DFT results

With rVV10, we obtain for a two-dimensional structure of ordered Sn0.5Ge0.5F2 (P21) (1-layer-thick film) a formation enthalpy of -2.3 eV atom⁻¹.
Calculations on InGa2P3 (010) (Imm2) (slab thickness = 5.9 Å) with DFT (PBEsol) yield a γ_surf of 0.9 J/m².
With DFT (PBE), we obtain for a two-dimensional structure of ordered Cd0.5Mg0.5Cl2 an electron affinity χ of 3.8 eV.
Calculations on a neutral missing scandium atom in ScGaAl2O6 (R3) (40-atom cell, μi = μi(pure element)) with DFT (PBEsol) yield an energy of formation of 12.8 eV.
Calculations on the (11-20) surface of AlB2-type ScB2 (P6/mmm) (4.7 Å film) with DFT-LDA yield a vacuum work function of 3.9 eV. When it is measured, the work function is 5 eV (single crystal, (11-20) face, synchrotron X-ray photoemission).
With LAK, we obtain for Ge9Sn2C (Cm) (remark: doubtful: it includes the strain energy of another functional's geometry) a formation enthalpy of 0.3 eV atom⁻¹.
With SevenNet-l3i5+D3(BJ) (machine-learned potential), we obtain for a two-dimensional structure of ordered InSe0.5S0.5 (R3m) (4L) an energy of cleavage of 0.3 J/m².
Calculations on rutile vanadium dioxide (001) (slab thickness = 4.1 Å) with DFT-LDA yield a γ_surf of 1.9 J/m².